First-principles data

At the PBE+SOC level, Si<sub>5</sub>C<sub>3</sub>Ge<sub>2</sub> (space group No. 119) (-0.8% (001) biaxial strain) shows a calculated bandgap energy of 0.00 eV.

According to GGA-PBEsol, TaNb2P3 (space group Cm) (-4.5% uniaxial strain along [010]) has a calculated bandgap energy of 0.00 eV.

According to r²SCAN, ordered In<sub>0.4</sub>Ga<sub>0.4</sub>Al<sub>0.2</sub>P (space group No. 160) (-2.4% (0001) biaxial strain) has an out-of-plane strain normal to (0001) of 1.240 %.

According to optB88-vdW, TiRu3O8 (space group C2/m) (-2% uniaxial strain along [001]) has a DOS near E<sub>F</sub> (about ±0.4 eV) of 0.711 states/eV per atom, a ΔE vs. the undeformed cell of 0.937 meV/atom and a stress along the uniaxial loading direction (positive for tension) of -1.383 GPa.

According to SevenNet-0 (machine-learned potential), MgZn6O7 (space group Cm) has a lowest optical phonon frequency at Γ (imaginary shown as negative) of 90.04 cm^-1.

According to AM05, Au2O3 (space group Fdd2) (+2.4% uniaxial strain along [001]) has a hole effective mass m<sub>h</sub>* harmonically averaged over directions of 2.294 m_e, a ΔE vs. the undeformed cell of 1.019 meV/atom and a stress along the uniaxial loading direction (positive for tension) of 1.017 GPa.

At the GGA-PBEsol level, ordered In<sub>0.5</sub>Ga<sub>1.5</sub>O<sub>3</sub> (space group No. 148) (R-3-type order, 50% pairs of dissimilar atoms) shows a relative energy vs. R3 ordering of 8.909 meV/atom.

Experimentally, Zn2MgO3 (alloy, P63mc) has a band gap of 3.99 eV (film, optical transmission). According to LDA, Zn<sub>2</sub>MgO<sub>3</sub> (space group No. 8) (+1.2% (100) biaxial strain) has a calculated bandgap energy of 1.52 eV.

At the HSE06@PBE level, BiCsF<sub>4</sub> (space group No. 166) shows a calculated bandgap energy of 6.10 eV.

According to LDA, ordered Ge<sub>0.875</sub>Si<sub>0.125</sub> (space group No. 156) has a volume per atom of 21.5 Å³ per atom.

Measurements on MnS2 (pyrite, Pa-3) find an ordered moment of 5 μB (for Mn). According to GGA-PBEsol, manganese disulfide (space group No. 227) has a DOS near E<sub>F</sub> (about ±0.4 eV) of 0.395 states/eV per atom, a spin polarisation of the electronic states near the Fermi level of -9.47 % and a largest atomic spin magnetic moment of 2.626 Bohr magnetons.

According to SevenNet-l3i5 (machine-learned potential), magnesium oxide (space group No. 216) has an E − E<sub>rocksalt</sub> of 105.8 meV/atom.